Calculated properties

compound; symmetry; case; method; remark; calculated bandgap [eV]; measured
HfSnO4; Cmmm, no. 65; -; DFT (PBE); -; 2.15; -
MnPtS4; P2/m; sheet, 2 layers; rev-vdW-DF2; doubtful: the gap is so narrow that the bands may be crossed or inverted; 0.10; -
Al2PAs; R3m, no. 160; (11-20)-oriented surface, 5.9-Å-thick slab; HSE06 hybrid DFT; -; 0.94; -
NaYO2; R-3m, no. 166; (11-20)-oriented surface, 5.1-Å-thick slab; HSE06@PBE; -; 3.33; -
GeSb2STe3; R3m; sheet, 1 layer; r²SCAN+rVV10; -; 0.42; -
CsNiCl3; P6_3/mmc, no. 194; -; PBE+U; -; 3.41; optical gap = 3.51 eV (powder, diffuse reflectance)
MgZnO2; Cmmm, no. 65; (010)-oriented surface, 15.4-Å-thick slab; DFT-LDA; -; 0.00; MgZnO2 (alloy, P63mc): band gap = 4.5 eV (film)
ZrSnS2Se2; Pm, no. 6; two-dimensional crystal, layer count 3; PBE+D3(BJ); -; 0.00; -
wurtzite GaAs; -; (11-20)-oriented surface, 8.1-Å-thick slab; PBE+D3(BJ); -; 1.45; bulk GaAs (F-43m): band gap = 1.42 eV (300 K)
Cd2AsI; P3m1; sheet, 1 layer; r²SCAN+D3(BJ); -; 0.65; -
LiNO2; Imm2, no. 44; (110)-oriented surface, 13.9-Å-thick slab; HSE06@PBE; -; 4.02; -
SnGeSiN4; P21/m; (010) surface, 4.7 Å film; DFT (PBE); doubtful: the gap is so narrow that the bands may be crossed or inverted; 0.13; -
Ni6MoSi6; P6/mmm, no. 191; (10-11)-oriented surface, 11.0-Å-thick slab; DFT (PBE); -; 0.00; -
Ga2TeSe; R3m, no. 160; two-dimensional crystal, layer count 3; r²SCAN+rVV10; -; 0.92; GaTe0.5Se0.5 (alloy, monoclinic, C2/m): band gap = 1.8 eV (nanostructure, photoluminescence)
Ni; -; (111)-oriented surface, 16.0-Å-thick slab; DFT (PBEsol); -; 0.00; bulk Ni (Fm-3m): band gap = 0 eV (a metal, no gap)
WS2; P63/mmc; -; HSE06@PBE; -; 1.35; band gap = 1.35 eV (indirect)
MgZn4O5; I-4; (100) surface, 3.6 Å film; DFT (PBE); -; 1.54; Zn0.8Mg0.2O (alloy, wurtzite, P63mc): optical gap = 3.75 eV (film, 300 K, nominal composition, Mg fraction 0.1725 by EDX, Tauc plot of absorption)
Cs2ZnS2O6; R-3m, no. 166; -; DFT (PBE); doubtful: it relaxed to a cell whose proportions differ from the given one's by over 8%; 3.52; -
rhombohedral CrCl3; -; two-dimensional crystal, layer count 2; PBE+D2; -; 1.71; CrCl3 (2D monolayer of edge-sharing CrCl6 octahedra, R-3): band gap = 2.68 eV (monolayer, film, 4.3 K, scanning tunnelling spectroscopy)
ZnCl2; P4_2/nmc, no. 137; two-dimensional crystal, layer count 5; HSE06@PBE; -; 5.34; -
B1 RbF; -; (001)-oriented surface, 14.4-Å-thick slab; DFT (PBEsol); -; 5.02; bulk RbF (Fm-3m): band gap = 10.3 eV
natrite (Na2CO3); -; -; HSE06@PBE; -; 5.67; -
orthorhombic perovskite LaInO3; -; -; DFT (PBE); -; 2.72; -
B2 NiAl; -; (110)-oriented surface, 8.0-Å-thick slab; DFT (PBE); -; 0.00; bulk NiAl (CsCl structure, Pm-3m): band gap = 0 eV (metallic, no gap)
trirutile ZnSb2O6; -; (100)-oriented surface, 7.0-Å-thick slab; rev-vdW-DF2; -; 1.53; bulk ZnSb2O6 (P42/mnm): band gap = 3.31 eV (single crystal, 295 K, UV-vis absorption edge)
Pt3Au2Cu; C2/m, no. 12; (100)-oriented surface, 8.5-Å-thick slab; DFT (PBEsol); -; 0.00; -
Cs2SiF6; Fm-3m, no. 225; -; r2SCAN meta-GGA; -; 8.09; -
HfZrO4; P2_1/m, no. 11; (010)-oriented surface, 7.1-Å-thick slab; HSE06@PBE; -; 5.39; -
SiSn; P-6m2; -; HSE06@PBE; -; 0.61; -
B2 AlPt; -; (110)-oriented surface, 13.0-Å-thick slab; DFT (PBEsol); -; 0.00; bulk AlPt (cubic chiral B20 (FeSi type), P213): band gap = 0 eV (metallic, no gap)
CdZnSSe; R3m, no. 160; -; DFT (PBE); -; 0.75; Cd0.5Zn0.5S0.5Se0.5 (wurtzite, P63mc): band gap = 2.43 eV (film, 300 K, optical transmission)
NaIn3; Fm-3m, no. 225; -; DFT (PBE); -; 0.00; -